| formula | symmetry | case | method | volume [Å³ per atom] | experiment |
|---|---|---|---|---|---|
| β-MoB | Cmcm | - | DFT (r2SCAN) | 10.3 | MoB (I41/amd): volume = 10.23 Å³/atom (diffraction) |
| InP | - | (111) in-plane biaxial strain of +0.75% | MACE-MPA-0 (machine-learned potential) | 27.0 | unstrained InP (F-43m): volume = 25.27 Å³/atom (diffraction) |
| KYS2 | R-3m | at 4 GPa | DFT (PBE) | 24.3 | KYS2 (R-3m) at ambient pressure: volume = 25.54 Å³/atom (293 K, diffraction) |
| tetragonal NbZr2CN2 | I4mm | - | DFT (PBEsol) | 11.6 | - |
| tetragonal LiPN2 | I-42d | [100] axis strained uniaxially by -1% | AM05 | 9.3 | unstrained LiPN2 (I-42d): volume = 9.31 Å³/atom (diffraction) |
| fluorite-type Ga2Au | - | - | DFT (r2SCAN) | 18.9 | volume = 18.57 Å³/atom (diffraction) |
| tetragonal YSi2 | I4/mmm | - | DFT (PBEsol) | 20.8 | YSi2 (P6/mmm): volume = 17.71 Å³/atom (diffraction) |
| rock-salt NbC | - | - | DFT (PBEsol) | 11.0 | volume = 11.16 Å³/atom (diffraction) |